{"formula": "γ-MoC", "sg": "P-6m2", "xc": "vdW-DF-C09", "volume [Å³/atom]": 10.3}
{"formula": "chalcopyrite CuInTe2", "xc": "GGA-PBEsol", "volume [Å³/atom]": 29.6, "expt.": "volume = 29.33 Å³/atom (diffraction)"}
{"formula": "Ta2GeSi3", "sg": "P4mm", "xc": "PET-MAD-S 1.6 (machine-learned potential)", "bulk modulus [GPa]": 153}
{"formula": "alpha-Ti", "sg": "P63/mmc", "xc": "MACE-MPA-0 (machine-learned potential)", "volume [Å³/atom]": 17.3, "expt.": "volume = 17.66 Å³/atom (diffraction)"}
{"formula": "TaMoN2", "sg": "P-6m2", "xc": "GGA-PBE", "density of states within about 0.2 eV of the Fermi level [states/eV per atom]": 0.472, "mean Fermi velocity [10⁵ m/s]": 4.614}
{"formula": "rock-salt BaTe", "case": "+2% equibiaxial strain in (110)", "xc": "mBJ", "theoretical smallest direct gap [eV]": 2.500}
{"formula": "C15 ScAl2", "xc": "PBEsol+SOC", "volume [Å³/atom]": 17.8}
{"formula": "half-Heusler ScAuSn", "sg": "F-43m", "xc": "HSEsol", "theoretical band gap [eV]": 0.32}
{"formula": "Si2GeSn", "sg": "Pmm2", "case": "+2.25% biaxial strain in the (001) plane", "xc": "PET-OMAD-S (machine-learned potential)", "energy relative to the unstrained cell [meV/atom]": 7.287, "mean in-plane stress, positive in tension [GPa]": 2.138}
{"formula": "L10 PtZn", "case": "at 7.5 GPa", "xc": "DFT-LDA", "lowest optical phonon at the zone centre (negative if imaginary) [cm⁻¹]": 178.7}
{"formula": "cubic Li2S", "xc": "GGA-PBEsol", "Poisson's ratio (Hill average)": 0.188, "longitudinal speed of sound in a polycrystal [km/s]": 7.205, "transverse speed of sound in a polycrystal [km/s]": 4.468, "elastic Debye temperature [K]": 593.9}
{"formula": "zinc-blende CdSe", "sg": "F-43m", "case": "-0.8% uniaxial strain along [001]", "xc": "DFT-LDA", "mean electron effective mass [m_e]": 0.05, "expt.": "CdSe (F-43m): electron mass = 0.119 m_e (film, doped, 10.5 nm, 4.2 K, cyclotron resonance)"}